DFT results

* Hf3ZrS5Se3 (Pm), I substituting for S (site 3 of 5), 1 in 10: PBE+D3(BJ) lattice constant a 6.332 Å, lattice constant b 3.663 Å, lattice constant c 12.10 Å, mean distance from the doped site to its 3 nearest neighbours 2.934 Å, change in volume per atom 3.004 %
* rokühnite (H4FeO2Cl2), (110) surface plane, 17.3 Å film: DFT-r2SCAN (remark: doubtful: the cell isn't fully relaxed) net magnetic moment 0.4 μB per atom
* Pd4SeS7 (R3): PET-OMat-S (machine-learned potential) highest zone-centre vibration of the computed cell 427.5 cm⁻¹
* molybdenite (moly disulfide) (P6_3/mmc, hexagonal), neutral interstitial molybdenum (Mo(i)), 24-atom cell: vdW-DF-cx largest spin moment on one atom 0.028 μB
* (110)-oriented MnFe surface (Pm-3m, cubic), 5.9 Å film: DFT (LDA) (remark: doubtful: it includes the strain energy of another functional's geometry) surface energy 3.3 J/m²
* monoclinic germanium monophosphide, free-standing 2D crystal, 2 layers: DFT (LDA) mean electron effective mass 0.28 electron masses
* (11-20)-oriented Ta2CS surface (R-3m, rhombohedral), 11.3 Å film: SevenNet-0 (machine-learned potential) surface energy 1.5 J/m²
* YAl3N4 (C2/m, monoclinic), aluminum-site gallium (Ga(Al)) (6-fold site), 1 in 12: DFT-PBE lattice constant a 10.04 Å, lattice constant b 3.019 Å, lattice constant c 5.576 Å, mean distance from the doped site to its 6 nearest neighbours 2.191 Å, change in volume per atom 0.151 %
* corundum-type In2O3 (R-3c), (0001) surface, 7.3 Å film: DFT-HSE06 computed smallest direct gap 3.082 eV [lab value: bulk In2O3 (Ia-3): band gap 2.93 eV (single crystal, photoelectron spectroscopy)]
* ZrMoIr2Si2 (Pmn21): MACE-MPA-0 (machine-learned potential) shear modulus (Hill average) 97.39 GPa, Young's modulus (Hill average) 255.7 GPa, Poisson's ratio (Hill average) 0.313, longitudinal speed of sound in a polycrystal 5.576 km/s, transverse speed of sound in a polycrystal 2.910 km/s, elastic Debye temperature 392.1 K
* MnCoB4 (Pmm2), (110) surface, 7.1 Å film: DFT-PBEsol (remark: doubtful) density of states within about 0.2 eV of the Fermi level 0.428 states/eV per atom
* thortveitite (Sc2Si2O7) (C2/m), (110) surface, 10.2 Å film: DFT-PBE ionization potential 7.2 eV
* beta-carborundum, silicon-site boron (B(Si)), 1 in 27: DFT-PBE lattice constant a 4.362 Å, mean distance from the doped site to its 4 nearest neighbours 1.766 Å, change in volume per atom -1.202 %
* PdAu, thin (11-20)-oriented layer, about 7 Å thick ({110} on the underlying cubic axes), with Ag for the outermost Pd: DFT-PBEsol mean distance to the nearest neighbour 2.783 Å, height between the outermost atoms 5.679 Å, distance from a replaced site to the nearest atom of the rest of the film 2.779 Å
* InGa3Se4 (Cm, monoclinic), free-standing 2D crystal, 1 layer: HSE06@PBE (remark: doubtful) electron affinity 3.7 eV
* beta-manganese(IV) oxide, neutral interstitial oxygen (O(i)), 24-atom cell: DFT (LDA) density of states within about 0.4 eV of the Fermi level 0.342 states/eV per atom, net spin moment of the cell 0.007 μB, largest spin moment on one atom 2.522 μB